DFT results

| Crystal | Symmetry | Case | Functional | Néel temperature by the fit to orders [K] | measured |
|---|---|---|---|---|---|
| calcite-type nickel(II) carbonate | - | - | r2SCAN+U fit to orders, Monte Carlo | 17 | Néel temperature 25 K (approximate) |
| Fe2VO5 | P4122 | transition: Néel | r2SCAN+U fit to orders, Monte Carlo | 269 | - |
| hexagonal strontium manganite | P6$_3$/mmc | - | r2SCAN+U fit to orders, Monte Carlo | 150 | Néel temperature 270 K (4H, three-dimensional order; dimer spins align below 350 K) |
| orthorhombic As3 Bi1 Mn2 Sr2 | Imm2 | transition: Néel | r2SCAN fit to orders, Monte Carlo | 273 | - |
| orthorhombic Cs1 F7 Fe2 | Pmc2$_1$ | transition: Néel | r2SCAN+U fit to orders, Monte Carlo | 271 | - |
| tetragonal Ba2 F6 Ni1 | I4/mmm | - | r2SCAN+U fit to orders, Monte Carlo | 76 | Néel temperature 93 K |
| tetragonal Cs1 Ni1 O2 | I$\bar{4}$2d | - | r2SCAN+U fit to orders, Monte Carlo | 768 | - |
| hexagonal B1 Co2 Cs1 O4 | P$\bar{6}$2c | transition: Néel | r2SCAN fit to orders, Monte Carlo | 25 | - |
| BaSrCo2O5 | P4/mbm | transition: Néel | r2SCAN+U fit to orders, Monte Carlo | 513 | - |
| rhombohedral LaFeO3 | R-3c | transition: Néel | r2SCAN fit to orders, Monte Carlo | 812 | LaFeO3 (Pnma): Néel temperature 740 K (bulk) |
| monoclinic chromium monoxide (CrO) | C2/m | transition: Néel | r2SCAN+U fit to orders, Monte Carlo | 397 | - |
| MnSnO3(OH) | Cc | transition: Néel | r2SCAN+rVV10 fit to orders, Monte Carlo | 36 | - |
| rhombohedral ferric sulfide (Fe$_2$S$_3$) | R$\bar{3}$c | transition: Néel | r2SCAN fit to orders, Monte Carlo | 1319 | - |
| tetragonal Gd2 Hg1 Se4 | I$\bar{4}$2d | transition: Néel | r2SCAN fit to orders, Monte Carlo | 2 | - |
| monoclinic Cu1 Mn1 S2 Tl1 | Cc | transition: Néel | r2SCAN fit to orders, Monte Carlo | 358 | - |
| orthorhombic cobalt(III) fluoride (CoF$_3$) | Pbam | - | r2SCAN+U fit to orders, Monte Carlo | 532 | CoF3 (R-3c): Néel temperature 460 K |
| cubic Li3 O4 Ru1 | I$\bar{4}$3m | transition: Néel | r2SCAN fit to orders, Monte Carlo | 12 | Li3 O4 Ru1 (P2/c): Néel temperature 40 K (by neutron diffraction, on a powder) |
| tetragonal Cs1 Mn2 S1 Sb1 | I4mm | transition: Néel | r2SCAN+rVV10 fit to orders, Monte Carlo | 381 | - |
| NaMnF3 | I4/mcm | transition: Néel | r2SCAN+U fit to orders, Monte Carlo | 80 | NaMnF3 (Pnma): Néel temperature 60 K (neutron scattering) |
| tetragonal Co1 F6 Fe1 He2 | P4/mmm | - | r2SCAN+U fit to orders, Monte Carlo | 540 | - |
| tetragonal As2 Co1 O4 | P4$_2$/mbc | transition: Néel | r2SCAN+U fit to orders, Monte Carlo | 46 | - |
| rhombohedral Cl12 Fe4 Rb3 | R$\bar{3}$ | - | r2SCAN+U+rVV10 fit to orders, Monte Carlo | 252 | - |
| trigonal Co2 Ni1 O3 | P$\bar{3}$m1 | transition: Néel | r2SCAN+U fit to orders, Monte Carlo | 305 | - |
| NaMnCl3 | R-3 | - | r2SCAN+U fit to orders, Monte Carlo | 9 | Néel temperature 6.5 K (single crystal) |